Computed values

hexagonal WNbAlN$_3$ (No. 189) by GGA-PBE → volume 11 A^3/atom
monoclinic Pb$_4$SSe$_2$Te (No. 6) by MS2 (remark: doubtful: the gap is so narrow that the bands may be inverted) → hole effective mass (harmonic mean over directions) 0.149 mₑ
Ga7P6As (Imm2), -1% uniaxial strain along [100] by GGA-PBE → calculated bandgap energy 1.3 eV
V2Se3Te (Pmn21) by MACE-MPA-0 (machine-learned potential) (remark: doubtful: it includes the strain energy of another functional's geometry) → ΔE$_f$ -0.6 eV/atom
trigonal BAlN$_2$ (No. 156) by PET-OMAD-S (machine-learned potential) → volume 8 A^3/atom
rhombohedral Mg$_2$GeSiO$_6$ (No. 146) by rigid-ion Morse (force field) → incompressibility 194 GPa
orthorhombic Ta$_2$O$_5$ (tantalum pentoxide) (No. 55) by GGA-PBE → low-frequency dielectric constant 13; vs lab value: Ta2O5 (phase not stated): static permittivity = 27 (293 K)
trigonal YbMn$_2$Sb$_2$ (No. 164), (0001) biaxial strain, ε = -3% by GGA-PBE → highest spin magnetic moment among all atomic sites 3.382 μB; vs lab value: unstrained YbMn2Sb2 (P-3m1): ordered moment = 3.6 μB (for Mn, give or take 0.1, by neutron diffraction)
orthorhombic Mn$_2$SSe (No. 21) by PET-OMat-S (machine-learned potential) (remark: doubtful) → volume 24 A^3/atom
trigonal TaNbSi$_2$C$_4$ (No. 156), ordered P3m1 structure with 10% unlike-atom pairs by PET-OMat-S (machine-learned potential) → volume 12 A^3/atom
trigonal Hf$_3$W$_3$Al$_2$C$_4$ (No. 164) by GGA-PBE → ΔE$_f$ -0.4 eV/atom
LaNi5Sn (P63/mmc) by GGA-PBE → ΔE$_f$ -0.3 eV/atom
monoclinic Hf$_2$TiVO$_8$ (No. 6), (010) biaxial strain, ε = +0.75% by GGA-PBEsol → lattice parameter a 6.223 angstrom, lattice constant b 3.819 angstrom, lattice parameter c 9.309 angstrom, crystal density 4.386 g/cm^3, mean nearest-neighbour distance 1.874 angstrom, smallest first-neighbour distance of hafnium 1.916 angstrom
Hf3VC2N2 (R3m) by PET-OMAD-S (machine-learned potential) → volume 11 A^3/atom
cubic rubidium lead bromide by DFT-LDA → effective mass of electrons 0.18 mₑ
triclinic In$_4$Al$_2$As$_5$Sb (No. 1) by PET-OMat-S+D3(BJ) (machine-learned potential) → volume 27 A^3/atom